Simulation summary

Measurements on CaMgSi (Pnma) find a = 7.476, b = 4.426, c = 8.301 Å (powder XRD, on the paper's own axes). Within DFT (PBEsol), CaMgSi (space group Pnma) (-0.75% biaxial strain in the (001) plane) is found to have an a-axis lattice constant of 7.335 Å, a b lattice parameter of 4.373 Å, a unit cell dimension c of 8.266 Å, a theoretical density of 2.316 g/cm^3, an average distance from each atom to its closest neighbor of 2.833 Å and a smallest first-neighbour distance of calcium of 3.064 Å.

Ti3Co3GeSi2 (space group P-62m) (+1.6% biaxial strain in the (0001) plane) was studied in PW91, where its D(E) averaged from about 0.2 eV below to about 0.2 eV above E_F equals 0.870 states/eV per atom.

A 2D slab of InGaSSe (both in-plane lattice constants changed by -1%) was studied in DFT-LDA (remark: doubtful), where its E_vac − E_CBM equals 4.35 eV.

FeAuNi2 (space group Pmma) was studied in DFT (PBE), where its magnetic moment equals 1.08 Bohr magnetons per atom.

ZrPCl (space group P-4m2) was studied in HSE06 hybrid DFT, where its computed minimum direct band gap equals 1.596 eV.

VNbO4 (space group P-4m2) (on the lattice of AlNbO4) was studied in DFT (PBE), where its magnetic moment equals 0.33 Bohr magnetons per atom.

In experiments on BaZrO3 (Pm-3m), the volume is 14.73 Å³/atom (diffraction). cubic perovskite BaZrO3 was studied in LAK, where its volume equals 15.2 Å³ per atom.

Within PBE+D4, Li6MgCl8 (space group Fm-3m) ((110) biaxial strain, ε_∥ = -2.25%, ε_⊥ = 0) is found to have a computed VBM–CBM gap of 6.44 eV.

Experiment gives MgZnO2 (alloy, P63mc) a band gap of 4.5 eV (film). Within DFT (PBEsol), MgZnO2 (space group P4mm) (uniaxially strained by +1.5% along [001]) is found to have a computed VBM–CBM gap of 1.72 eV.

Within GLLB-SC, Te2MoO9 (space group P-3m1) (under 3 GPa pressure) is found to have a computed VBM–CBM gap of 2.08 eV.

Within DFT (PBEsol), B2Te5 (space group I4/m) is found to have an E_form of 0.23 eV/atom.

Within DFT (PBEsol), In2BAlN4 (space group Pm) is found to have an average B-site bond length (4 nearest neighbors) of 1.754 Å.